First-principles data

When Cu2NF (I41/amd) is calculated with SevenNet-l3i5 (machine-learned potential) (remark: without LO-TO splitting), the highest Γ-point phonon frequency is 403 cm^-1.

When a two-dimensional crystal of AlSe (-1% in-plane biaxial strain) is calculated with rev-vdW-DF2 (remark: without LO-TO splitting), the highest Γ-point phonon frequency is 458 cm^-1.

When Ti5Co3 (P4/mmm) is calculated with PET-OMat-S (machine-learned potential) (remark: without LO-TO splitting), the highest Γ-point phonon frequency is 318 cm^-1.

We ran DFT (PBEsol) on Ag3Cu3Sn2 (Pmmm) (remark: without LO-TO splitting) and found that its highest Γ-point phonon frequency is 175 cm^-1.

When ordered Cs0.25K0.25Na0.5ZnP (I4mm) is calculated with PET-OMAD-S (machine-learned potential) (remark: without LO-TO splitting), the highest Γ-point phonon frequency is 288 cm^-1.

We ran PET-MAD-S 1.6 (machine-learned potential) on LaCuF4 (P4/mmm) (remark: without LO-TO splitting) and found that its highest Γ-point phonon frequency is 385 cm^-1.

We ran MACE-MPA-0 (machine-learned potential) on Sc2TiInO6 (R3) (remark: without LO-TO splitting) and found that its highest Γ-point phonon frequency is 540 cm^-1.

We ran EAM (force field) on Mg3WNi12 (P4/mmm) (remark: doubtful: it relaxed to a cell whose proportions differ from the given one's by over 8%; without LO-TO splitting) and found that its highest Γ-point phonon frequency is 404 cm^-1.

When Zr2ZnAl (P4/mmm) is calculated with SOGGA (remark: without LO-TO splitting), the highest Γ-point phonon frequency is 298 cm^-1.

We ran PET-OMat-S (machine-learned potential) on Ag2AuSn4 (C2/m) (remark: without LO-TO splitting) and found that its highest Γ-point phonon frequency is 151 cm^-1.

We ran PET-OMat-S (machine-learned potential) on RbCrSe2O8 (P-3) (remark: without LO-TO splitting) and found that its highest Γ-point phonon frequency is 903 cm^-1.

We ran PET-OMat-S (machine-learned potential) on WZn7 (I4/mmm) (remark: without LO-TO splitting) and found that its highest Γ-point phonon frequency is 196 cm^-1.

When Pt5Al (P4/mmm) is calculated with EAM (force field) (remark: without LO-TO splitting), the highest Γ-point phonon frequency is 280 cm^-1.

When Ca4CdPb2 (R-3m) is calculated with PET-MAD-S 1.6 (machine-learned potential) (remark: without LO-TO splitting), the highest Γ-point phonon frequency is 172 cm^-1.

When FeNi8Ag2 (C2/m) is calculated with EAM (force field) (remark: without LO-TO splitting), the highest Γ-point phonon frequency is 270 cm^-1.

When LaBiO4 (C2/c) is calculated with DFT (PBEsol) (remark: without LO-TO splitting), the highest Γ-point phonon frequency is 602 cm^-1.

When OsO2F4 (P61) (+1.5% equibiaxial strain in (0001)) is calculated with HSE06+D3(BJ) (remark: without LO-TO splitting), the highest Γ-point phonon frequency is 1072 cm^-1.

We ran r²SCAN+D3(BJ) on C22H14N2 (P21/c) (under an applied pressure of 3 GPa) (remark: without LO-TO splitting) and found that its highest Γ-point phonon frequency is 3557 cm^-1.

We ran MACE-MPA-0 (machine-learned potential) on K5CuAs2 (R-3m) (remark: without LO-TO splitting) and found that its highest Γ-point phonon frequency is 251 cm^-1.

We ran SevenNet-0 (machine-learned potential) on TiFeIr6 (P-6m2) (remark: not the ground state; without LO-TO splitting) and found that its highest Γ-point phonon frequency is 240 cm^-1.

When NbNi4Al (F-43m) is calculated with HSE06 hybrid DFT (remark: without LO-TO splitting), the highest Γ-point phonon frequency is 419 cm^-1.

We ran PET-OMAD-S (machine-learned potential) on GaAl4BSb6 (P3m1) (remark: without LO-TO splitting) and found that its highest Γ-point phonon frequency is 539 cm^-1.

When Ti2NbMoC3 (Cm) is calculated with PET-OMat-S (machine-learned potential) (remark: without LO-TO splitting), the highest Γ-point phonon frequency is 689 cm^-1.

When Ca2BiTaO6 (C2/m) is calculated with MACE-MPA-0+D3(BJ) (machine-learned potential) (remark: without LO-TO splitting), the highest Γ-point phonon frequency is 737 cm^-1.

We ran DFT (PBEsol) on Ba3N (Cmme) (remark: without LO-TO splitting) and found that its highest Γ-point phonon frequency is 409 cm^-1.

We ran DFT (PBEsol) on InV4NiSe8 (F-43m) (remark: without LO-TO splitting) and found that its highest Γ-point phonon frequency is 354 cm^-1.

When C3H20N4O10 (Fmm2) (at 3 GPa) is calculated with rVV10 (remark: without LO-TO splitting), the highest Γ-point phonon frequency is 3379 cm^-1.

When cubic BaTiO3 is calculated with DFT (PBEsol) (remark: without LO-TO splitting), the highest Γ-point phonon frequency is 467 cm^-1. Experimentally, BaTiO3 (P4mm) has a highest zone-centre phonon of 515 cm⁻¹ (single crystal, Raman).

We ran MACE-MPA-0 (machine-learned potential) on TaO2 (I41/a) (+3% [110]/[001] shear strain) (remark: without LO-TO splitting) and found that its highest Γ-point phonon frequency is 669 cm^-1.

When ordered GaP0.5As0.5 (Cm) (+3% equibiaxial strain in (010)) is calculated with r2SCAN meta-GGA (remark: without LO-TO splitting), the highest Γ-point phonon frequency is 343 cm^-1.

We ran Stillinger-Weber (force field) on ordered Hg0.2Zn0.8Se0.8Te0.2 (R3m) (remark: without LO-TO splitting) and found that its highest Γ-point phonon frequency is 329 cm^-1.

When LaIn2BiTe4 (P2/m) is calculated with PET-OMat-S (machine-learned potential) (remark: without LO-TO splitting), the highest Γ-point phonon frequency is 127 cm^-1.